According to DFT (LDA), Sn<sub>2</sub>PtS<sub>4</sub>Se<sub>2</sub> (#156) (pressurized to 2 GPa) has a mean atomic volume of 20.0 Å^3/atom.

At the DFT (LDA) level, antiperovskite Na<sub>3</sub>OI ((001) biaxial strain, ε = +2.4%) shows a mean atomic volume of 20.0 Å^3/atom.

At the DFT (LDA) level, Cr<sub>3</sub>Se<sub>4</sub> (#12) (antiferromagnetic order between adjacent (010) planes) shows a mean atomic volume of 17.1 Å^3/atom.

At the rigid-ion Morse (force field) level, alpha-lithium aluminium oxide ((0001) biaxial strain, ε = +1.2%) shows a mean atomic volume of 8.1 Å^3/atom. As measured, unstrained LiAlO2 (P41212) has a volume of 10.43 Å³/atom (345 K, diffraction).

At the revTPSS level, Cs2AgAlH6 (Fm-3m) shows a mean atomic volume of 14.5 Å^3/atom.

According to SevenNet-0 (machine-learned potential), HfGe2SiO8 (Pmmm) (+1% uniaxial strain along [001]) has a mean atomic volume of 10.2 Å^3/atom.

At the DFT (PBE) level, Hg<sub>2</sub>SSe (#156) shows a mean atomic volume of 28.9 Å^3/atom.

At the MACE-MPA-0 (machine-learned potential) level, SrNdZnTaO<sub>6</sub> (#216) (remark: not the ground state) shows a mean atomic volume of 13.0 Å^3/atom.

According to DFT (PBE), BiScO3 (R3m) has a mean atomic volume of 15.1 Å^3/atom. In experiments on BiScO3 (C2), the volume is 13.73 Å³/atom (diffraction).

At the PBE+U level, Gd<sub>2</sub>Pt<sub>2</sub>Ge (#43) shows a mean atomic volume of 21.4 Å^3/atom.

At the PBE+U level, Fe3NiCr2O8 (C2/m) shows a mean atomic volume of 10.9 Å^3/atom.

According to SevenNet-l3i5 (machine-learned potential), Au<sub>10</sub>CdSn (#5) has a mean atomic volume of 18.8 Å^3/atom.

According to MACE-MPA-0 (machine-learned potential), ScPb<sub>2</sub>TaO<sub>6</sub> (#25) has a mean atomic volume of 14.2 Å^3/atom.

According to PET-OMat-S (machine-learned potential), SnPbGe<sub>2</sub> (#25) has a mean atomic volume of 25.4 Å^3/atom.

At the MEAM (force field) level, Ni3Cu (I4/mmm) shows a mean atomic volume of 11.1 Å^3/atom.

According to DFT (PBEsol), Hf<sub>2</sub>ZrTaN<sub>4</sub> (#65) has a mean atomic volume of 11.2 Å^3/atom.

At the DFT (LDA) level, SnGeSi<sub>4</sub> (#44) shows a mean atomic volume of 22.2 Å^3/atom.

At the CHGNet 0.3.0 (machine-learned potential) level, InNaO (#123) ((001) biaxial strain, ε = +1.5%) shows a mean atomic volume of 18.2 Å^3/atom.

According to EAM (force field), PtAgCuAl (#47) (pressurized to 9 GPa) (remark: doubtful: it relaxed to a cell whose proportions differ from the given one's by over 8%) has a mean atomic volume of 13.8 Å^3/atom.

At the DFT (PBEsol) level, HfO2 (Pca21) (-1% biaxial strain in the (001) plane) shows a mean atomic volume of 10.7 Å^3/atom. As measured, unstrained HfO2 (P21/c) has a volume of 11.53 Å³/atom (diffraction).

At the DFT (PBE) level, Ru2PtPdSi4 (Pm) shows a mean atomic volume of 14.3 Å^3/atom.

According to PET-MAD-S 1.6 (machine-learned potential), TiSi<sub>2</sub>O<sub>6</sub> (#5) ((001) biaxial strain, ε = -0.8%) has a mean atomic volume of 14.2 Å^3/atom.

At the SevenNet-0 (machine-learned potential) level, Li2HN (R3m) shows a mean atomic volume of 8.6 Å^3/atom.

At the DFT (PBEsol) level, FeGe2 (Fmmm) (+1% biaxial strain in the (001) plane) shows a mean atomic volume of 14.0 Å^3/atom.

According to r2SCAN+rVV10, TiPBr (#187) ((0001) biaxial strain, ε = -0.75%) has a mean atomic volume of 22.8 Å^3/atom.

At the PET-OMat-S (machine-learned potential) level, In5BN6 (P31m) shows a mean atomic volume of 13.8 Å^3/atom.

According to DFT (PBE), Co2B (I4/mcm) (remark: doubtful) has a mean atomic volume of 8.8 Å^3/atom. Measurements on it find a volume of 8.85 Å³/atom (diffraction).

At the DFT (PBE) level, ZrHfMoSi<sub>6</sub> (#3) shows a mean atomic volume of 15.4 Å^3/atom.

According to r2SCAN+D3(BJ), zincblende aluminum monophosphide (uniaxially strained by -3% along [110]) has a mean atomic volume of 20.0 Å^3/atom.

At the DFT (PBEsol) level, Pb4AlGa3Si4H4 (P3m1) shows a mean atomic volume of 17.9 Å^3/atom.

At the DFT (r2SCAN) level, Ti<sub>5</sub>Ga<sub>4</sub> (#193) shows a mean atomic volume of 15.9 Å^3/atom. Measurements on it find a volume of 16.21 Å³/atom (diffraction).

According to DFT (PBE), InGaPAs (#8) ((001) biaxial strain, ε = -0.75%) has a mean atomic volume of 24.8 Å^3/atom.